Lu6Ni2Sn (Immm): theory against experiment

Volume
- calculated, r2SCAN: 23.32 Å³/atom
- calculated, PBE: 23.74 Å³/atom
- calculated, PBEsol: 22.57 Å³/atom
- experiment: 22.88 Å³/atom (diffraction)